Simulation summary

orthorhombic VCrB4 in Pmma, in the VWB4 lattice by r2SCAN+rVV10 -> density of states within about 0.4 eV of the Fermi level 0.358 states/eV per atom, spin polarisation near the Fermi level 19.78 %, largest spin moment on one atom 2.300 μB
B2AsSb in R3m by r2SCAN -> elastic constant C33 294.9 GPa, elastic constant C44 97.97 GPa, Poisson's ratio (Hill average) 0.152, Vickers hardness (empirical estimate) 16.16 GPa, longitudinal speed of sound in a polycrystal 6.766 km/s, transverse speed of sound in a polycrystal 4.332 km/s
hexagonal LaIr3Ni2 in P6/mmm by r2SCAN -> bulk modulus 214 GPa
monoclinic Ca2Pd2TeSeO12 in C2 by HSE06 -> mean electron mass 2.60 m_e
hexagonal YSiGe in P6/mmm by r2SCAN -> lattice constant a 4.237 Å, lattice constant c 23.67 Å, density 5.135 g/cm³, mean distance to the nearest neighbour 2.672 Å
MnFe4Pt15 in P4/mmm by PET-OMat-S (machine-learned potential) -> volume 15.0 Å³/atom
triclinic Al7N3Sb2As2 in P1 by SevenNet-l3i5 (machine-learned potential) -> volume 17.7 Å³/atom
Al6NP4As in P3m1, at 8 GPa by HSE06 -> theoretical band gap 1.08 eV
MgZr3C in Pm-3m by SCAN -> volume 19.3 Å³/atom
hexagonal LuAgO2 in P6_3/mmc, [0001]–[1-100] shear strain: +1.12% by HSE06 -> theoretical smallest direct gap 4.004 eV, energy relative to the unstrained cell 0.082 meV/atom, shear stress 0.126 GPa
tetragonal ZrTa2Fe3 in P4/mmm by SCAN (remark: doubtful: it includes the strain energy of another functional's geometry) -> energy of formation -0.15 eV/atom
ilmenite-type LiNbO3 by GW (G0W0@HSE06) -> theoretical band gap 6.42 eV; vs experiment: LiNbO3 (R3c): band gap = 4.0 eV (approximate value)
rhombohedral HgZn6S7 in R3m by PET-OMat-S+D3(BJ) (machine-learned potential) -> shear modulus (Hill average) 30.10 GPa, Young's modulus (Hill average) 79.27 GPa, elastic constant C11 117.7 GPa, elastic constant C12 49.31 GPa, elastic constant C13 44.83 GPa, elastic constant C33 136.0 GPa
TaGe2 in P6222 by HISS -> volume 15.7 Å³/atom; vs experiment: volume = 15.79 Å³/atom (diffraction)
monoclinic TiAu6Ag in C2/m by SevenNet-l3i5 (machine-learned potential) -> bulk modulus 132 GPa
monoclinic WMoP2Sb2 in Cm, under biaxial strain of +1.2% in the (001) plane by MACE-MPA-0 (machine-learned potential) -> volume 18.0 Å³/atom